{"compound": "InHf2N", "space_group": "R-3m", "system": "P-on-N substitution (PN), sublattice concentration 1/7", "method": "DFT-r2SCAN", "lattice constant a [Å]": 3.271, "lattice constant c [Å]": 22.41, "mean distance from the doped site to its 6 nearest neighbours [Å]": 2.427, "change in volume per atom [%]": 3.286}
{"compound": "Mg3BN3", "space_group": "P4/mmm", "system": "Sr substituting for Mg (4-fold site), 1 in 12", "method": "DFT-r2SCAN", "lattice constant a [Å]": 3.180, "lattice constant c [Å]": 7.874, "mean distance from the doped site to its 4 nearest neighbours [Å]": 2.403, "change in volume per atom [%]": 7.170}
{"compound": "hexagonal FeBaO3", "system": "Cl-on-Fe substitution (ClFe) (site 2 of 2), sublattice concentration 1/6", "method": "DFT-PBEsol", "lattice constant a [Å]": 5.616, "lattice constant c [Å]": 14.02, "mean distance from the doped site to its 6 nearest neighbours [Å]": 1.964, "change in volume per atom [%]": 4.927}
{"compound": "ferropseudobrookite (Ti2FeO5)", "method": "DFT-r2SCAN", "lattice constant a [Å]": 3.750, "lattice constant b [Å]": 9.713, "lattice constant c [Å]": 10.08, "lab value": "a = 3.756, b = 9.812, c = 10.093 Å (diffraction, on the paper's own axes)"}
{"compound": "ordered In0.4Ga0.6As0.6Sb0.4", "space_group": "Cm", "system": "Te-on-As substitution (TeAs) (site 1 of 3), sublattice concentration 1/9", "method": "DFT-r2SCAN", "remark": "doubtful", "lattice constant a [Å]": 14.25, "lattice constant c [Å]": 10.52, "change in volume per atom [%]": 2.822}
{"compound": "MnVRb2F6", "space_group": "Fm-3m", "method": "DFT-r2SCAN", "lattice constant a [Å]": 8.401}
{"compound": "rutile GeO2", "space_group": "P42/mnm", "system": "Nb-on-Ge substitution (NbGe), sublattice concentration 1/8", "method": "DFT-r2SCAN", "lattice constant a [Å]": 4.451, "lattice constant c [Å]": 2.926, "mean distance from the doped site to its 6 nearest neighbours [Å]": 2.008, "change in volume per atom [%]": 3.821}
{"compound": "ordered HfIrCoIn0.5Al0.5", "space_group": "P-4m2", "method": "DFT-r2SCAN", "lattice constant a [Å]": 4.438, "lattice constant c [Å]": 6.315}
{"compound": "Al2CO", "space_group": "I-42d", "system": "F-on-O substitution (FO), sublattice concentration 1/8", "method": "DFT-r2SCAN", "lattice constant a [Å]": 4.429, "lattice constant c [Å]": 9.229, "mean distance from the doped site to its 4 nearest neighbours [Å]": 2.150, "change in volume per atom [%]": 1.559}
{"compound": "ordered GaAs0.125Sb0.875", "space_group": "Amm2", "method": "DFT-r2SCAN", "lattice constant a [Å]": 4.303, "lattice constant b [Å]": 17.18, "lattice constant c [Å]": 12.13}
{"compound": "chalcopyrite CdGeAs2", "space_group": "I-42d", "system": "Sr-on-Cd substitution (SrCd), sublattice concentration 1/8", "method": "DFT-r2SCAN", "lattice constant a [Å]": 6.091, "lattice constant c [Å]": 11.20, "mean distance from the doped site to its 4 nearest neighbours [Å]": 2.895, "change in volume per atom [%]": 2.689}
{"compound": "Ni6CoTi", "space_group": "P4/mmm", "method": "DFT-r2SCAN", "lattice constant a [Å]": 5.008, "lattice constant c [Å]": 3.528}
{"compound": "AlFe3", "space_group": "Fm-3m", "system": "Hf-on-Al substitution (HfAl), sublattice concentration 1/8", "method": "DFT-r2SCAN", "lattice constant a [Å]": 5.831, "mean distance from the doped site to its 8 nearest neighbours [Å]": 2.572, "change in volume per atom [%]": 2.365}
{"compound": "Ga2CrNb6", "space_group": "P31m", "method": "DFT-r2SCAN", "lattice constant a [Å]": 7.260, "lattice constant c [Å]": 3.316}
{"compound": "AuKSe2", "space_group": "P4/mbm", "system": "Mg-on-Au substitution (MgAu), with 12.5% magnesium", "method": "DFT-r2SCAN", "lattice constant a [Å]": 7.774, "lattice constant c [Å]": 3.699, "mean distance from the doped site to its 4 nearest neighbours [Å]": 2.595, "change in volume per atom [%]": 0.021}
{"compound": "Mo3Ta5", "space_group": "I4mm", "system": "W-on-Ta substitution (WTa) (site 1 of 4), sublattice concentration 1/20", "method": "DFT-r2SCAN", "lattice constant a [Å]": 4.551, "lattice constant c [Å]": 13.07, "mean distance from the doped site to its 14 nearest neighbours [Å]": 2.977, "change in volume per atom [%]": -0.464}
{"compound": "Mg5Si3", "space_group": "I4/mcm", "method": "DFT-PBEsol", "lattice constant a [Å]": 6.718, "lattice constant c [Å]": 13.59}
{"compound": "Y5Ge2O12", "space_group": "C2/m", "method": "DFT-r2SCAN", "lattice constant a [Å]": 12.23, "lattice constant b [Å]": 5.726, "lattice constant c [Å]": 7.202}
{"compound": "NaLaRuH6", "space_group": "F-43m", "method": "DFT-r2SCAN", "lattice constant a [Å]": 7.292}
{"compound": "6R-TaS2", "space_group": "R3m", "system": "Cu substituting for Ta (site 1 of 2), 1 in 8", "method": "r2SCAN+rVV10", "lattice constant a [Å]": 3.374, "lattice constant c [Å]": 35.68, "mean distance from the doped site to its 6 nearest neighbours [Å]": 2.437, "change in volume per atom [%]": 0.975}
{"compound": "LaZnSn", "space_group": "P63/mmc", "method": "DFT-r2SCAN", "lattice constant a [Å]": 4.580, "lattice constant c [Å]": 17.37}
{"compound": "ZnS", "space_group": "P3m1", "system": "vanadium-on-Zn substitution (site 3 of 8), sublattice concentration 1/24", "method": "DFT-r2SCAN", "lattice constant a [Å]": 3.818, "lattice constant c [Å]": 24.91, "mean distance from the doped site to its 4 nearest neighbours [Å]": 2.390, "change in volume per atom [%]": 0.413}
{"compound": "VK3O8", "space_group": "I-42m", "method": "DFT-r2SCAN", "lattice constant a [Å]": 6.703, "lattice constant c [Å]": 7.592, "lab value": "a = 6.694 Å (powder X-ray diffraction)"}
{"compound": "Zn2YGe2", "space_group": "Cmcm", "method": "DFT-r2SCAN", "lattice constant a [Å]": 3.982, "lattice constant b [Å]": 23.20, "lattice constant c [Å]": 3.975, "density [g/cm³]": 6.600, "mean distance to the nearest neighbour [Å]": 2.708, "shortest distance between two atoms [Å]": 2.580}
{"compound": "Cu2MgSiS4", "space_group": "Pmn21", "system": "Ta-on-Mg substitution (TaMg), sublattice concentration 1/4", "method": "DFT-HSE06", "lattice constant a [Å]": 7.563, "lattice constant b [Å]": 6.482, "lattice constant c [Å]": 6.188, "mean distance from the doped site to its 4 nearest neighbours [Å]": 2.420, "change in volume per atom [%]": -0.073}
{"compound": "PtCoGe4", "space_group": "R-3m", "method": "DFT-r2SCAN", "lattice constant a [Å]": 4.059, "lattice constant c [Å]": 20.62}
{"compound": "Cu2NiPt", "space_group": "P4/mmm", "method": "DFT-r2SCAN", "lattice constant a [Å]": 3.653, "lattice constant c [Å]": 3.686}
{"compound": "Nb5Si3", "space_group": "P63/mcm", "system": "Bi-on-Si substitution (BiSi), with 8.33% bismuth", "method": "DFT-r2SCAN", "lattice constant a [Å]": 7.596, "lattice constant c [Å]": 5.291, "mean distance from the doped site to its 11 nearest neighbours [Å]": 2.933, "change in volume per atom [%]": 2.363}
{"compound": "GaMg2PN4", "space_group": "Pmn21", "system": "As-on-N substitution (AsN) (site 3 of 3), sublattice concentration 1/16", "method": "DFT-r2SCAN", "lattice constant a [Å]": 6.272, "lattice constant b [Å]": 5.762, "lattice constant c [Å]": 5.119, "mean distance from the doped site to its nearest neighbour [Å]": 2.199, "change in volume per atom [%]": 5.299}
{"compound": "ZnO", "space_group": "R3m", "system": "N-on-O substitution (NO) (site 3 of 4), with 25% nitrogen", "method": "DFT-r2SCAN", "lattice constant a [Å]": 3.191}
{"compound": "Pb2CGe", "space_group": "R3m", "method": "DFT-r2SCAN", "lattice constant a [Å]": 4.091, "lattice constant c [Å]": 20.87, "density [g/cm³]": 8.219, "mean distance to the nearest neighbour [Å]": 2.426, "shortest distance between two atoms [Å]": 2.295}
{"compound": "huntite-type Al3EuB4O12", "method": "DFT-PBEsol", "lattice constant a [Å]": 9.326, "lattice constant c [Å]": 7.274, "lab value": "a = 9.319, c = 7.273 Å (huntite)"}